Calculated properties

Task: estimate the DFT-PBEsol result for CrRh$_{6}$Au [P4/mmm].
Answer: magnetic moment per atom 0.0 μB/atom

Task: estimate the DFT-PBEsol result for Co4Pd3Ni2 [C2/m].
Answer: magnetic moment per atom 1.0 μB/atom

Task: estimate the DFT (r2SCAN) result for NbFe$_{6}$Ir [P4/mmm].
Answer: magnetic moment per atom 1.9 μB/atom

Q: What does DFT-PBEsol give for Mn$_{3}$Sn$_{2}$ [Pnma] (under +3.6% shear between [100] and [010])?
A: The magnetic moment per atom is 1.3 μB/atom.

Task: estimate the DFT-PBEsol result for USn [R-3m] (uniaxially strained by +1.6% along [0001]).
Answer: magnetic moment per atom 1.0 μB/atom

Task: estimate the DFT-PBEsol result for ZrMnO$_{4}$ [P2$_{1}$/c].
Answer: magnetic moment per atom 0.0 μB/atom

Task: estimate the HISS result for MnAu$_{2}$In [Pmmm].
Answer: magnetic moment per atom 0.0 μB/atom

Task: estimate the DFT-PBEsol result for TiTaFePt [F-43m] (in the TiTaFeCo lattice).
Answer: magnetic moment per atom 0.3 μB/atom

Task: estimate the DFT (r2SCAN) result for Mn$_{3}$Ge [Pm-3m] (uniaxial ε_[001] = +3%, ε$_{⊥}$ = 0).
Answer: magnetic moment per atom 2.4 μB/atom
Experimentally, unstrained Mn3Ge (D0_22, I4/mmm) has a saturation moment per atom of 0.23 μB (298 K, composition Mn3.4Ge).

Q: What does WC give for MnFe2Al3 [Cmmm]?
A: The magnetic moment per atom is 0.5 μB/atom.

Q: What does DFT (LDA) give for Nb$_{2}$CoAl$_{3}$ [Cmmm]?
A: The magnetic moment per atom is 0.0 μB/atom.

Task: estimate the DFT (LDA) result for MgTaCo2 [Fm-3m].
Answer: magnetic moment per atom 0.0 μB/atom

Q: What does DFT (LDA) give for FeSbO4 [I41md] (spins ferromagnetic)?
A: The magnetic moment per atom is 0.5 μB/atom.

Task: estimate the r2SCAN+SOC result for Sc$_{3}$TiO [Pm-3m] (remark: not the ground state).
Answer: magnetic moment per atom 0.7 μB/atom

Task: estimate the hybrid DFT (HSE06) result for fcc Fe [Fm-3m].
Answer: magnetic moment per atom 3.0 μB/atom
As measured, Fe (fcc, Fm-3m) has a saturation moment per atom of 2.5 μB (film, metastable fcc, epitaxial, high-spin, lattice constant 3.65 A).

Q: What does mTASK give for SrFeCr$_{2}$O$_{8}$ [P-3m1] (uniaxially strained by +1% along [11-20])?
A: The magnetic moment per atom is 0.3 μB/atom.

Q: What does hybrid DFT (HSE06) give for ErAgTe$_{2}$ [P-42$_{1}$m] (P = 4 GPa)?
A: The magnetic moment per atom is 0.8 μB/atom.

Task: estimate the hybrid DFT (HSE06) result for AuCrS2 [P2/c] (remark: not the ground state).
Answer: magnetic moment per atom 0.8 μB/atom

Q: What does SOGGA11 give for UGe2 [Cmmm] (+4.5% biaxial strain in the (100) plane, other dimensions held)?
A: The magnetic moment per atom is 0.6 μB/atom.
As measured, unstrained UGe2 (orthorhombic, ferromagnetic, Cmmm) has a saturation moment per atom of 0.4667 μB.

Task: estimate the rMS-RPBEl result for UPt$_{4}$B [P6/mmm] (+1% isotropic strain within the (11-20) plane) (remark: doubtful: the cells may be in different spin or electronic states, so their differences needn't come from the stated change).
Answer: magnetic moment per atom 0.4 μB/atom

Q: What does DFT (r2SCAN) give for MnCu$_{5}$Al [P4/mmm] (remark: not the ground state)?
A: The magnetic moment per atom is 0.0 μB/atom.

Task: estimate the DFT-PBEsol result for CrGaF$_{6}$ [P-3].
Answer: magnetic moment per atom 0.4 μB/atom

Q: What does DFT-PBEsol give for Co2Mg3 [P-3m1] (on the lattice of Co2In3)?
A: The magnetic moment per atom is 0.4 μB/atom.

Q: What does DFT (LDA) give for FeIr$_{2}$Zn [R-3m] (noncoplanar tetrahedral spin state)?
A: The magnetic moment per atom is 0.0 μB/atom.